Crystal & Space group & System & Theory & Remark & Result & observed \\
\hline
Ga8Se5Te3 & - & As on the Se site (site 1 of 5) in a sheet, 10% As substitution & DFT-r2SCAN & - & calculated maximum gap around the Fermi energy 1.387 eV; calculated E_gap (HOMO-LUMO) 0.325 eV & - \\
delafossite AgAlO2 & R-3m & Au substituting for Ag, 1 in 7 & LDA+U & - & calculated maximum gap around the Fermi energy 1.387 eV; calculated E_gap (HOMO-LUMO) 1.387 eV & undoped AgAlO2 (3-layer polytype, R-3m): band gap = 3.2 eV (powder, diffuse reflectance) \\
Ag2MgSe4Sn & No. 82 & - & optB86b-vdW & doubtful & calculated maximum gap around the Fermi energy 0.553 eV & - \\
BCl2O3RbZn2 & No. 155 & Cd on the Zn site, 25% Cd substitution & DFT-PBEsol & - & calculated maximum gap around the Fermi energy 3.146 eV; calculated E_gap (HOMO-LUMO) 3.146 eV & undoped BCl2O3RbZn2 (R32): optical gap = 6.26 eV (UV absorption) \\
silicon disulfide (SiS2) & No. 14 & Pb on the Si site, 1 of 12 replaced & vdW-DF3-opt1 & - & calculated maximum gap around the Fermi energy 1.436 eV; calculated E_gap (HOMO-LUMO) 1.436 eV & - \\
monoclinic Ga2S3 & Cc & - & DFT-HSE06 & - & calculated maximum gap around the Fermi energy 2.992 eV; calculated E_gap (HOMO-LUMO) 2.992 eV & optical gap = 3.44 eV (α, monoclinic) \\
Pb2Cd2SnS5 & R-3m & - & r²SCAN+rVV10+SOC & doubtful: the cells may differ in a second way, such as a distortion that only some of them made, so their differences needn't come from the stated change & calculated maximum gap around the Fermi energy 0.361 eV & - \\
SrTaNO2 & P4mm & - & DFT-HSE06 & - & calculated maximum gap around the Fermi energy 2.622 eV; calculated E_gap (HOMO-LUMO) 2.622 eV & SrTaNO2 (alloy, I4/mcm): band gap = 2.11 eV \\
Ga4AlAs5 & I-4 & Be substituting for Al, 1 in 4 & optB88-vdW & - & calculated maximum gap around the Fermi energy 0.770 eV; calculated E_gap (HOMO-LUMO) 0.000 eV & Al0.2Ga0.8As (alloy, F-43m): band gap = 1.7 eV (film, host layers of quantum well solar cell) \\
Be2Zn2STe3 & P-4m2 & - & DFT (LDA) & - & calculated maximum gap around the Fermi energy 1.232 eV; calculated E_gap (HOMO-LUMO) 1.232 eV & - \\
spinel zinc gallate & No. 227 & Au on the Ga site, 12.5% Au substitution & DFT-HSE06 & doubtful & calculated maximum gap around the Fermi energy 1.554 eV & - \\
KNbO3 & P4mm & Cr substituting for Nb, 25% Cr & DFT-HSE06 & - & calculated maximum gap around the Fermi energy 1.909 eV; calculated E_gap (HOMO-LUMO) 1.909 eV; total spin moment per cell 1 Bohr magnetons; largest single-site spin moment (m_max) 1.094 Bohr magnetons & - \\
Ag4O4STe & No. 198 & Cd on the Ag site (3-fold site), 1 of 16 replaced & vdW-DF2 & - & calculated maximum gap around the Fermi energy 0.776 eV; calculated E_gap (HOMO-LUMO) 0.000 eV & - \\
cubic BZO & No. 221 & - & vdW-DF-cx & - & calculated maximum gap around the Fermi energy 3.067 eV; calculated E_gap (HOMO-LUMO) 3.067 eV & band gap = 5.3 eV (cubic perovskite) \\
Rb2MgFeH6 & P-3m1 & - & DFT-HSE06 & - & calculated maximum gap around the Fermi energy 3.719 eV; calculated E_gap (HOMO-LUMO) 3.719 eV & - \\
cubic zinc telluride & - & Nb on the Zn site, 1 of 16 replaced & M05-2X & doubtful: the k-mesh, or the interpolation on it, may be too coarse & calculated maximum gap around the Fermi energy 1.766 eV; calculated E_gap (HOMO-LUMO) 1.766 eV & undoped ZnTe (F-43m): band gap = 2.3 eV (bulk) \\